First-principles data

- CaO2 (P63/mmc): optB86b-vdW enthalpy of formation -2.01 eV atom⁻¹ [observed: CaO2 (CaC2 type, I4/mmm): formation enthalpy = -157.5 kcal/mol, or -2.277 eV/atom (298 K)]
- Tl2Cr9MoS16 (thallium chromium molybdenum sulfide) (P-1, no. 2): r²SCAN largest site-resolved magnetic moment 2.72 Bohr magnetons, saturation magnetisation μ_0M_s 0.00 T
- Ni4Be2BiTe (nickel beryllium bismuth telluride) (P4/nmm, no. 129): r2SCAN+rVV10 enthalpy of formation -0.22 eV atom⁻¹
- K4HfS4 (potassium hafnium sulfide) (P-43m, no. 215): HSEsol calculated minimum direct band gap 3.60 eV, theoretical density 2.69 g/cc, energy above the lowest-energy combination of other phases 269 meV/atom
- demicheleite-(Br) (BiSBr) (Pnma, no. 62): HSE calculated minimum direct band gap 2.83 eV [observed: BiSBr (Pnma): smallest direct gap = 2.03 eV (film, photothermal deflection spectroscopy)]
- Cd3In2S6 (cadmium indium sulfide) (P3m1, no. 156): HSE calculated minimum direct band gap 1.49 eV
- Ba2AuN (Pbcm): r2SCAN+rVV10 enthalpy of formation -0.71 eV atom⁻¹
- double perovskite Ba2MnMoO6 (Fm-3m): r2SCAN+U calculated minimum direct band gap 1.53 eV
- ScTaB3 (Cmcm), no spin: r²SCAN bulk modulus K 241 GPa
- AuCl (gold chloride) (Cmcm, no. 63): rev-vdW-DF2 calculated minimum direct band gap 2.28 eV
- NiPd2O3 (nickel palladium oxide) (P4/mmm, no. 123): r2SCAN+U theoretical density 7.22 g/cc, energy above the lowest-energy combination of other phases 398 meV/atom, electronic density of states at the Fermi level N(EF) 0.32 per eV per atom
- Na2BeB2O5 (C2/c): GGA-PBE volume per atom 10.9 Å^3/atom [observed: volume = 10.51 Å³/atom (293 K, diffraction)]
- YAl2 (Fd-3m): r²SCAN volume per atom 20.2 Å^3/atom
- YOI (P4/nmm): r2SCAN+rVV10 magnetic moment 0.00 μ_B/atom
- C40 VSi2: r²SCAN bulk modulus K 188 GPa [observed: bulk modulus = 167.2 GPa (single crystal, Hill average of measured single-crystal elastic constants)]
- K2AgF4 (potassium silver fluoride) (P2_1/c, no. 14): r²SCAN (remark: the magnetic order is undecided) largest site-resolved magnetic moment 0.56 Bohr magnetons, saturation magnetisation μ_0M_s 0.10 T, min(E_non-FM) − EFM 0.0 meV per magnetic atom
- Li3Fe5O12 (lithium iron oxide) (R3, no. 146): r2SCAN+U (remark: the magnetic order is undecided) magnetic moment 0.16 μ_B/atom
- V2W3GeC4 (P-6m2, no. 187), nonmagnetic calculation: r²SCAN enthalpy of formation -0.25 eV atom⁻¹
- BaAgTeF (P4/nmm, no. 129): r2SCANh volume per atom 25.0 Å^3/atom
- MnFeAlO4 (manganese iron aluminum oxide) (Imma, no. 74): r2SCAN+U calculated minimum direct band gap 0.71 eV
- Li2SrSnS4 (lithium strontium tin sulfide) (I-42m, no. 121): HSE calculated minimum direct band gap 3.66 eV [observed: optical gap = 3.1 eV (at an unstated temperature, from the absorption edge)]
- KFeGe2O6 (Fdd2, no. 43): r2SCAN+U enthalpy of formation -1.84 eV atom⁻¹
- CaF2 (calcium fluoride) (P4/nmm, no. 129): GGA-PBE magnetic moment 0.00 μ_B/atom
- Sr(O2)2 (I4/mcm): r²SCAN theoretical density 3.27 g/cc, energy above the lowest-energy combination of other phases 88 meV/atom, crystal binding energy relative to isolated atoms 3.81 eV atom⁻¹